Q: What does GGA-PBEsol give for kappa-gallia?
A: The shear modulus G is 70 GPa and the elastic modulus is 187 GPa.
Experimentally, Ga2O3 (Pna21) has a Young's modulus of 256.1 GPa (film, (001) face, nanoindentation). Experimentally, Ga2O3 (β, C2/m) has a shear modulus of 88 GPa (single crystal).

Q: What does r²SCAN give for trigonal KLi<sub>7</sub>O<sub>8</sub> in P-3m1, trigonal?
A: The shear modulus G is 49.1 GPa and the elastic modulus is 120 GPa.

Q: What does r²SCAN give for rhombohedral PtFe<sub>3</sub>BaSb<sub>12</sub> in R-3, rhombohedral?
A: The shear modulus G is 70 GPa and the elastic modulus is 167 GPa.

Task: estimate the r²SCAN result for β-bismuth trioxide.
Answer: shear modulus G 30 GPa and elastic modulus 70 GPa
As measured, Bi2O3 (β (tetragonal)) has a Young's modulus of 90 GPa (490 nm film on fused quartz, (021) oriented, nanoindentation).

Q: What does r²SCAN give for hexagonal MgLiB<sub>4</sub> in P6/mmm, hexagonal?
A: The shear modulus G is 96 GPa and the elastic modulus is 228 GPa.

Q: What does r²SCAN give for orthorhombic Sn<sub>3</sub>Ir<sub>2</sub>Rh in Pnma, orthorhombic?
A: The shear modulus G is 54 GPa and the elastic modulus is 144 GPa.

Task: estimate the r²SCAN result for hexagonal NbYB<sub>4</sub> in P6/mmm, hexagonal.
Answer: shear modulus G 203 GPa and elastic modulus 467 GPa

Q: What does r2SCAN+rVV10 give for orthorhombic GaSbS in Pnma, orthorhombic?
A: The shear modulus G is 26 GPa and the elastic modulus is 64 GPa.

Task: estimate the r²SCAN result for tetragonal Zr<sub>2</sub>BO<sub>8</sub>P in I-4m2, tetragonal.
Answer: shear modulus G 110 GPa and elastic modulus 282 GPa

Task: estimate the r²SCAN result for tetragonal Ru<sub>2</sub>TiO<sub>6</sub> in P4<sub>2</sub>/mnm, tetragonal.
Answer: shear modulus G 103 GPa and elastic modulus 272 GPa

Q: What does r²SCAN give for trigonal PtCo<sub>2</sub>Na<sub>2</sub>Te<sub>6</sub> in P-31m, trigonal?
A: The shear modulus G is 23 GPa and the elastic modulus is 57 GPa.

Task: estimate the r²SCAN result for tetragonal GaZn<sub>2</sub>AgO<sub>4</sub> in I-42m, tetragonal.
Answer: shear modulus G 28 GPa and elastic modulus 78 GPa

Task: estimate the r2SCAN+rVV10 result for triclinic SnPtSb<sub>2</sub> in P-1, triclinic.
Answer: shear modulus G 51 GPa and elastic modulus 130 GPa

Q: What does r2SCAN+rVV10 give for orthorhombic In<sub>5</sub>Rb<sub>9</sub>As<sub>8</sub> in Ccce, orthorhombic?
A: The shear modulus G is 11 GPa and the elastic modulus is 28 GPa.

Task: estimate the r2SCAN+rVV10 result for chalcopyrite copper indium telluride.
Answer: shear modulus G 22 GPa and elastic modulus 57 GPa
Experiment gives it a Young's modulus of 64 GPa (chalcopyrite, ultrasound).

Task: estimate the r²SCAN result for cubic Ir<sub>2</sub>MgSc in Fm-3m, cubic.
Answer: shear modulus G 81 GPa and elastic modulus 210 GPa

Task: estimate the r2SCAN+rVV10 result for tetragonal SnIn<sub>2</sub>CdP<sub>4</sub> in I-4, tetragonal.
Answer: shear modulus G 32 GPa and elastic modulus 84 GPa

Task: estimate the r2SCAN+rVV10 result for trigonal GaInSe<sub>3</sub> in P3m1, trigonal.
Answer: shear modulus G 20 GPa and elastic modulus 51 GPa

Q: What does r²SCAN give for tetragonal Nb<sub>4</sub>BaO<sub>6</sub> in P4/mmm, tetragonal?
A: The shear modulus G is 121 GPa and the elastic modulus is 303 GPa.

Q: What does r²SCAN give for triclinic Al<sub>6</sub>Mg<sub>5</sub>O<sub>14</sub> in P-1, triclinic?
A: The shear modulus G is 110 GPa and the elastic modulus is 275 GPa.

Task: estimate the r²SCAN result for orthorhombic Fe<sub>5</sub>B<sub>6</sub> in Cmmm, orthorhombic.
Answer: shear modulus G 163 GPa and elastic modulus 399 GPa

Q: What does r2SCAN+rVV10 give for monoclinic InSi<sub>2</sub>P in P2<sub>1</sub>/m, monoclinic?
A: The shear modulus G is 48 GPa and the elastic modulus is 119 GPa.

Q: What does r²SCAN give for monoclinic Bi<sub>2</sub>RbCs in P2<sub>1</sub>, monoclinic?
A: The shear modulus G is 4 GPa and the elastic modulus is 10 GPa.

Task: estimate the r2SCAN+U result for NdCuO3 in Pnma.
Answer: shear modulus G 56 GPa and elastic modulus 146 GPa